With r²SCAN, we obtain for Y3MnB7 (space group Cmcm, #63) a V/N of 11.5 Å3/atom.
With r²SCAN, we obtain for CaPtAl2 (space group Cmcm, #63) a V/N of 20.0 Å3/atom.
Calculations on Sc2Zn6Ge3 (space group P-62m, #189) with r²SCAN yield a V/N of 16.8 Å3/atom.
With r²SCAN, we obtain for K(H3PO4)(H2PO4) (space group P21/c) a V/N of 11.4 Å3/atom.
Calculations on Zr2ZnAl (space group I4/mmm, #139) with r²SCAN yield a V/N of 18.8 Å3/atom.
With r2SCAN+rVV10, we obtain for Al(OH)2Cl·2H2O (space group C2/c, #15) a V/N of 10.1 Å3/atom. When it is measured, the volume is 10.30 Å³/atom (296 K, diffraction).
With r2SCAN+rVV10, we obtain for Cs3Ag2PdCl9 (space group P-3m1, #164) a V/N of 26.1 Å3/atom.
Calculations on C18H16N14O2Zn (space group P-1) with r2SCAN+rVV10 yield a V/N of 9.2 Å3/atom.
With r²SCAN, we obtain for ZrTi3Ni12 (space group P4/mmm) a V/N of 11.8 Å3/atom.
Calculations on CaMgPtSn (space group Amm2, #38) with r²SCAN yield a V/N of 22.4 Å3/atom.
Calculations on Ba2Ga5Ge3 (space group P-4m2, #115) with r²SCAN yield a V/N of 22.9 Å3/atom.
With r2SCAN+rVV10, we obtain for Ba6S2I3Br (space group C2/m, #12) a V/N of 37.0 Å3/atom.
Calculations on MgIrAl5 (space group P4/mmm, #123) with r²SCAN yield a V/N of 16.9 Å3/atom.
Calculations on C7H6N4 (space group P21/c, #14) with r2SCAN+rVV10 yield a V/N of 9.6 Å3/atom.
With r²SCAN, we obtain for Zr6FeBi2 (space group P-62m, #189) a V/N of 22.3 Å3/atom.
Calculations on FeCoAlGe (space group F-43m, #216) with r²SCAN yield a V/N of 11.5 Å3/atom.
Calculations on ordered Mg0.8Zn0.2Pd (space group P4/mmm, #123) with r²SCAN yield a V/N of 15.3 Å3/atom.
With r2SCAN+rVV10, we obtain for Rb2U2TiSe6 (space group C2/m, #12) a V/N of 31.4 Å3/atom.
With r2SCAN+rVV10, we obtain for La6BiP2Se3 (space group C2/m, #12) a V/N of 29.3 Å3/atom.
With r2SCAN+rVV10, we obtain for Ba4IrSI2 (space group P2/m, #10) a V/N of 37.6 Å3/atom.
Calculations on LaAuSnS (space group R-3m, #166) with r2SCAN+rVV10 yield a V/N of 26.7 Å3/atom.
Calculations on CoGe3 (space group Cmce) with r²SCAN yield a V/N of 15.5 Å3/atom.
Calculations on YRuGe (space group I4/mmm, #139) with r²SCAN yield a V/N of 19.8 Å3/atom.
Calculations on ordered Cs0.2K0.8Cl (space group Immm, #71) with r2SCAN+rVV10 yield a V/N of 32.7 Å3/atom.